ordered Ta0.6Nb0.4N [P-6m2], neutral Vac_N (next to 6 Nb), 40-atom supercell; HSE06; density of states within about 0.4 eV of the Fermi level 0.143 states/eV per atom
Pb4SnSeTe4 [I4mm], (110) facet, film 9.5 angstroms in thickness; r2SCAN; ionization energy 4.52 eV
La2PtPd3Al4 [P-4m2], Si_Al (site 2 of 3), substitution level 1/16; r2SCAN+rVV10; substitution energy -0.14 eV
Au3Cu5Sn8 [P3m1], neutral Vac_Au (site 1 of 3), 48-atom supercell; PBEsol; density of states within about 0.4 eV of the Fermi level 0.353 states/eV per atom
Sc6In2O [Fm-3m]; r2SCAN; lattice constant a 8.974 Å; density 4.736 g/cm³; mean distance to the nearest neighbour 2.428 Å; shortest distance between two atoms 2.215 Å
GaAlP2 [R-3m], (11-20) surface, 5.8 Å film; PBEsol; ionization energy 5.00 eV
Hf6RuIn2 [P-62m], Zn_In, substitution level 1/6; r2SCAN+SOC; density of states within about 0.4 eV of the Fermi level 0.981 states/eV per atom
Sr2Ag4BiSb3 [C222], As substituting for Sb (4-fold site), 1 in 9; HSE06 (remark: doubtful); density of states within about 0.4 eV of the Fermi level 0.208 states/eV per atom
Pb2SnS3 [Pmmn], (110) facet, film 11.7 angstroms in thickness; LDA; electron affinity 3.87 eV
BaNi3Zn2 [P6/mmm]; r2SCAN; density of states within about 0.4 eV of the Fermi level 0.479 states/eV per atom
Ba3CaSn2O9 [P-3m1]; AM05; density of states within about 0.4 eV of the Fermi level 0.818 states/eV per atom
Ta5Pd [P4/mmm], (110) surface, 9.3 Å film; r2SCAN+SOC; work function 4.64 eV
YMnSiN, film, in (100) orientation,, ~7 Å thick, indexed on the ordered crystal's axes, outermost Mn replaced by Ni; HISS; magnetic moment 0.38 μB per atom
hexagonal beryllium nitride; BLYP; calculated band gap 3.77 eV; vs experiment: Be3N2 (Ia-3): band gap 3.8 eV (film, ellipsometry)
ordered Mg0.25Cd0.75Se0.25Te0.75 [Amm2], Sb_Se, substitution level 1/4; PBEsol; substitution energy 1.93 eV
Hf6CuAs2 [P-62m], (10-10) facet, film 19.0 angstroms in thickness; PET-OMat-S (machine-learned potential); surface energy 1.60 J/m²